At the LDA level, the (11-20) facet of PbZnSSe [P3m1] (thickness t = 7.9 Å) (remark: doubtful: the cells may differ in a second way, such as a distortion that only some of them made, so their differences needn't come from the stated change) shows a valence band maximum below the vacuum level of 5.6 eV.
At the GGA-PBE level, the (111) surface of Mg3P2 [Pn-3m] (13.9 Å film) shows a valence band maximum below the vacuum level of 4.3 eV.
According to GGA-PBEsol, the (001) facet of Nb2HfO6 [P42/mnm] (thickness t = 17.9 Å) (remark: doubtful: the cells may differ in a second way, such as a distortion that only some of them made, so their differences needn't come from the stated change) has a valence band maximum below the vacuum level of 4.1 eV.
According to rev-vdW-DF2, a sheet of FeC2N2Te2 [C2/m] (1 layer) has a valence band maximum below the vacuum level of 4.6 eV.
At the PBE+D3(BJ) level, a 2D sheet of ordered GaTe0.5Se0.5 [P-3m1] (3-layer stack) (remark: doubtful) shows a valence band maximum below the vacuum level of 5.2 eV.
At the r²SCAN level, the (110) surface of SrCaPCl [P4/mmm] (6.1 Å film) shows a valence band maximum below the vacuum level of 3.7 eV.
According to vdW-DF-cx, the (11-20) facet of ordered In0.5Ga0.5N [R3m] (thickness t = 10.2 Å) has a valence band maximum below the vacuum level of 5.2 eV.
At the LDA level, a 2D sheet of MoSTe [P-3m1] (1 layer thick) (remark: doubtful) shows a valence band maximum below the vacuum level of 4.7 eV.
At the GGA-PBEsol level, the (110) facet of zinc blende Sn0.5Ge0.5 (H-passivated thin film, t = 8.8 Å) shows a valence band maximum below the vacuum level of 4.5 eV.
At the GGA-PBE level, the (11-20) facet of ordered Ga0.6Al0.4P0.8As0.2 [R3m] (thickness t = 7.9 Å) shows a valence band maximum below the vacuum level of 5.4 eV.
According to HSE, the (11-20) facet of Sn3SeTe2 [P-3m1] (thickness t = 8.9 Å) has a valence band maximum below the vacuum level of 4.8 eV.
At the GGA-PBEsol level, the (11-20) facet of rhombohedral GeSe [R3m] (thickness t = 7.8 Å) shows a valence band maximum below the vacuum level of 4.8 eV. In the lab, GeSe (orthorhombic (GeS-type, Pnma)) shows an ionisation energy of 5.47 eV (photoemission).
According to HSE06@PBE, the (010) facet of ZnGeN2 [P21/c] (thickness t = 12.7 Å) has a valence band maximum below the vacuum level of 6.8 eV.
According to LDA, a 2D sheet of SnO2 [P63mc] (3-layer stack) (remark: doubtful) has a valence band maximum below the vacuum level of 8.8 eV. As measured, SnO2 (rutile, P42/mnm) has an ionisation energy of 8.5 eV.
At the r²SCAN level, a 2D sheet of matlockite-type BiOBr (3-layer stack) shows a valence band maximum below the vacuum level of 7.4 eV. In experiments on BiOBr (P4/nmm), the ionisation energy is 5.94 eV (as-prepared powder, UPS).
According to GGA-PBE, the (010) facet of ordered Ga0.8Al0.2As [Cm] (thickness t = 6.1 Å) has a valence band maximum below the vacuum level of 5.1 eV.
According to LDA, a 2D sheet of ordered MoS1.5Se0.5 [Cm] (4-layer stack) (remark: doubtful) has a valence band maximum below the vacuum level of 5.9 eV.
According to rVV10, the (111) facet of cubic CdF2 (thickness t = 12.5 Å) has a valence band maximum below the vacuum level of 8.4 eV. In experiments on CdF2 (Fm-3m), the ionisation energy is 11.7 eV (photoemission threshold, UPS).
According to LDA, the (100) facet of Al3P2As [Pmn21] (thickness t = 5.9 Å) has a valence band maximum below the vacuum level of 5.6 eV.
According to GGA-PBEsol, a 2D sheet of BiSc2SbSe2Te4 has a valence band maximum below the vacuum level of 5.4 eV.
At the PBE+D3(BJ) level, the (10-10) facet of wurtzite LiI (thickness t = 11.9 Å) shows a valence band maximum below the vacuum level of 6.5 eV. Experimentally, LiI (Fm-3m) has an ionisation energy of 7.3 eV (photoemission threshold).
According to GGA-PBEsol, the (100) surface of HfTiO4 [P-421m] (9.5 Å film) has a valence band maximum below the vacuum level of 7.6 eV.
At the r²SCAN level, the (11-20) facet of ordered Ga0.4Al0.6As0.8Sb0.2 [R3m] (thickness t = 8.2 Å) shows a valence band maximum below the vacuum level of 5.3 eV.
At the HSE level, the (110) facet of ordered Na0.5Li0.5Cl [P4/mmm] (thickness t = 13.4 Å) shows a valence band maximum below the vacuum level of 7.7 eV.
According to r²SCAN, a neutral Br-on-Cl antisite in a sheet of ordered TiNCl0.5Br0.5 (supercell size: 24 atoms) (remark: doubtful) has a valence band maximum below the vacuum level of 6.5 eV.
According to HSE06@PBE, the (010) surface of MgZn3O4 [Cm] (6.5 Å film) has a valence band maximum below the vacuum level of 7.4 eV.
According to r2SCAN+D3(BJ), a 2D sheet of In2SbI [P63mc] (2-layer stack) (remark: doubtful) has a valence band maximum below the vacuum level of 4.2 eV.
At the WC level, the (001) surface of YNbO4 [P2/c] (10.5 Å film) shows a valence band maximum below the vacuum level of 7.2 eV.
At the PBEsol+D3(BJ) level, the (001) facet of tetragonal Cu2S (thickness t = 7.8 Å) shows a valence band maximum below the vacuum level of 4.7 eV.
According to HSE03, a 2D sheet of Sb2Se3 [Pnma] (1 layer thick) has a valence band maximum below the vacuum level of 5.5 eV. Measurements on Sb2Se3 (orthorhombic, Pbnm setting, Pnma) find an ionisation energy of 5.13 eV ((100) face, XPS valence band edge and secondary electron cut-off).
At the HSE06@PBE level, a (11-20) film of AlBN2 (about 7 Å thick, with As for the outermost N) shows a valence band maximum below the vacuum level of 5.9 eV.
At the revPBE+D3(BJ) level, a 2D sheet of Sb2S3 [C2/m] (1 layer thick) shows a valence band maximum below the vacuum level of 6.2 eV.